At the r²SCAN+rVV10 level, a ZrTi2(10-12) slab [P6/mmm, hexagonal] shows a vacuum work function of 3.71 eV.
According to DFT (r2SCAN), a Hf3Nb2Ga3(11-21) slab [P63/mcm, hexagonal] has a vacuum work function of 4.20 eV.
According to DFT (r2SCAN), a Zr3P(100) slab [P42/n, tetragonal] has a vacuum work function of 3.34 eV.
According to DFT (r2SCAN), the (211) surface of antiperovskite Nd3InN [Pm-3m] has a vacuum work function of 2.72 eV.
At the DFT (r2SCAN) level, a VFeAs2(110) slab [Pbcn, orthorhombic] shows a vacuum work function of 4.89 eV.
At the DFT (r2SCAN) level, an YNiGe2(001) slab [Cmcm, orthorhombic] (nonmagnetic calculation) shows a vacuum work function of 4.11 eV.
At the DFT (r2SCAN) level, the (12-2) surface of MnFe4Ga [P-1] shows a vacuum work function of 4.56 eV.
According to DFT (r2SCAN), a Fe5Ni3(102) slab [P4/mmm, tetragonal] has a vacuum work function of 4.41 eV.
According to DFT (r2SCAN), the (010) surface of CaB2C6 [Fmm2] has a vacuum work function of 2.46 eV.
At the DFT (r2SCAN) level, a ZrHg(110) slab [P4/mmm, tetragonal] shows a vacuum work function of 3.88 eV.
At the DFT (r2SCAN) level, a DyPdCd2(112) slab [Cmcm, orthorhombic] shows a vacuum work function of 3.93 eV.
According to DFT (r2SCAN), the (010) surface of HfIrCu [Cmcm] has a vacuum work function of 4.49 eV.
At the r²SCAN+rVV10 level, the (100) surface of Au2TlBi2 [P4/nmm] shows a vacuum work function of 4.18 eV.
At the RPBE level, a PdAu3(112) slab [I4/mmm, tetragonal] shows a vacuum work function of 5.02 eV.
According to vdW-DF3-opt2, a ZrTe2(0001) slab [P-3m1, trigonal] has a vacuum work function of 5.11 eV.
According to DFT (PBEsol), the (100) surface of Mg2GeN2 [P42/mbc] has a vacuum work function of 4.18 eV.
According to r²SCAN+rVV10, the (110) surface of Ta8W [I4/mmm] has a vacuum work function of 4.94 eV.
At the DFT (r2SCAN) level, a Pt8Cd(411) slab [I4/mmm, tetragonal] shows a vacuum work function of 5.32 eV.
At the DFT (PBEsol) level, the (100) surface of Al5Se8 [F-43m] shows a vacuum work function of 5.68 eV.
According to DFT (r2SCAN), a W3CoB3(130) slab [Cmcm, orthorhombic] (nonmagnetic calculation) has a vacuum work function of 4.88 eV.
According to r²SCAN+rVV10, a Nb(110) slab has a vacuum work function of 4.68 eV. When the (110) surface of Nb (Im-3m) is measured, the work function is 4.63 eV ((110) face).
At the DFT (r2SCAN) level, the (010) surface of DyCoCd [Cmcm] shows a vacuum work function of 4.14 eV.
At the DFT (r2SCAN) level, a K4Au8Ga(10-1) slab [C2/m, monoclinic] shows a vacuum work function of 2.91 eV.
According to r²SCAN+rVV10, the (201) surface of LaAuSb2 [P4/nmm] has a vacuum work function of 4.07 eV.
At the DFT (r2SCAN) level, a Ti3Nb2C4(20-3) slab [C2/m, monoclinic] shows a vacuum work function of 3.87 eV.
At the DFT (r2SCAN) level, a B2 ScZn(111) slab shows a vacuum work function of 3.39 eV.
At the DFT (r2SCAN) level, a half-Heusler MgCuBi(100) slab shows a vacuum work function of 4.04 eV.
At the r²SCAN+rVV10 level, the (11-26) surface of MnVTe3 [R-3] shows a vacuum work function of 5.08 eV.
At the DFT (r2SCAN) level, a NiRhGe(013) slab [Pnma, orthorhombic] (nonmagnetic calculation) shows a vacuum work function of 4.81 eV.
At the DFT (LDA) level, a Cu5Au6(112) slab [Immm, orthorhombic] shows a vacuum work function of 5.20 eV.
At the DFT (r2SCAN) level, a LaIr2Si2(103) slab [I4/mmm, tetragonal] shows a vacuum work function of 3.82 eV.
At the DFT (r2SCAN) level, a MnPd2(010) slab [Cmmm, orthorhombic] shows a vacuum work function of 4.50 eV.